BaPbTi2O6 [Amm2] was studied in PBEsol0, where its computed smallest valence-to-conduction band gap at the same k-point equals 3.765 eV.
Within HSE06+D3(BJ), C4H10N2S4 [P21/c] (+3% shear deformation between [010] and [001]) is found to have a computed smallest valence-to-conduction band gap at the same k-point of 1.588 eV and a direction-averaged hole mass mh (harmonic mean) of 1.314 m₀.
Within DFT-HSE06, ordered Ga0.6Al0.4P0.8As0.2 [R3m] (using the In3Al2P4As cell parameters) is found to have a computed smallest valence-to-conduction band gap at the same k-point of 1.379 eV.
wolframite-type GaTaO4 [P2/c] (+3% biaxial strain parallel to (001)) was studied in DFT-PBEsol, where its computed smallest valence-to-conduction band gap at the same k-point equals 3.559 eV.
NaScO2 [R-3m] was studied in B3LYP, where its computed smallest valence-to-conduction band gap at the same k-point equals 3.709 eV.
RnF3 [P21/c] was studied in v2-sregTM, where its computed smallest valence-to-conduction band gap at the same k-point equals 3.010 eV.
TlAlW2O8 [P-3m1] was studied in DFT-HSE06, where its computed smallest valence-to-conduction band gap at the same k-point equals 6.307 eV and its median optical transition energy equals 9.449 eV.
chalcopyrite CdGeP2 (+1.5% biaxial strain parallel to (001)) was studied in DFT-PBEsol, where its computed smallest valence-to-conduction band gap at the same k-point equals 0.683 eV. In experiments on unstrained CdGeP2 (I-42d), the band gap is 1.8 eV (0 K).
Within DFT-HSE06, ordered Cd0.5Zn0.5Se [P3m1] (-2.4% biaxial strain parallel to (0001)) is found to have a computed smallest valence-to-conduction band gap at the same k-point of 1.410 eV. In experiments on unstrained Cd0.5Zn0.5Se (alloy, F-43m), the band gap is 2.1 eV (experimental value quoted from Adachi's 2009 compilation).
Ga2SSe2 [C2/m] (using the Sc2SSe2 cell parameters) was studied in DFT-PBEsol, where its computed smallest valence-to-conduction band gap at the same k-point equals 0.557 eV.
Within DFT-r2SCAN, hexagonal-diamond Ge [P63/mmc] (remark: doubtful: the gap is so narrow that the bands may be crossed or inverted) is found to have a computed smallest valence-to-conduction band gap at the same k-point of 0.070 eV.
ordered Cd0.75Zn0.25S0.25Se0.75 [P3m1] (+1.5% strain along the [1-100] axis, no transverse cell relaxation) was studied in DFT (LDA), where its computed smallest valence-to-conduction band gap at the same k-point equals 0.448 eV.
Within DFT-r2SCAN, BiO2 [C2/c] (+3% biaxial strain in the (100) plane) is found to have a computed smallest valence-to-conduction band gap at the same k-point of 1.516 eV. When unstrained BiO2 (C2/c) is measured, the optical gap is 2.0 eV (at an unstated temperature).
Sr3IrC3P2N [Pm] was studied in SCAN0, where its computed smallest valence-to-conduction band gap at the same k-point equals 1.582 eV.
Within GW (G0W0 from PBEsol), KrF3 [P21/c] is found to have a computed smallest valence-to-conduction band gap at the same k-point of 6.403 eV.
BaB2O4 [R3c] (-1% uniaxial deformation along [0001]) was studied in rev-vdW-DF2, where its computed smallest valence-to-conduction band gap at the same k-point equals 5.008 eV.